ZrS3 (P21/m) by BEEF-vdW → volume 22.5 Å³ per atom
layered LiCoO2 (R-3m) by DFT-r2SCAN → volume 8.0 Å³ per atom; vs lab value: volume = 8.04 Å³/atom (298 K, diffraction)
Cs2AgBiCl6 double perovskite (Fm-3m, No. 225) by DFT-PBEsol → volume 30.4 Å³ per atom; vs lab value: volume = 31.43 Å³/atom (293 K, diffraction)
PrFe4P12 (Im-3, No. 204) by revPBE+D3 → volume 13.3 Å³ per atom; vs lab value: volume = 14.03 Å³/atom (diffraction)
AlB2-type TiB2 (P6/mmm, No. 191) by PBE0 → volume 8.4 Å³ per atom; vs lab value: volume = 8.55 Å³/atom (diffraction)
PdTe2 (P-3m1) by BEEF-vdW → volume 26.2 Å³ per atom; vs lab value: volume = 23.90 Å³/atom (113 K, diffraction)
AlB2-type HfB2 by r2SCAN+rVV10 → volume 9.8 Å³ per atom; vs lab value: volume = 9.90 Å³/atom (diffraction)
vacancy-ordered double perovskite Rb2TeBr6 by revPBE → volume 43.1 Å³ per atom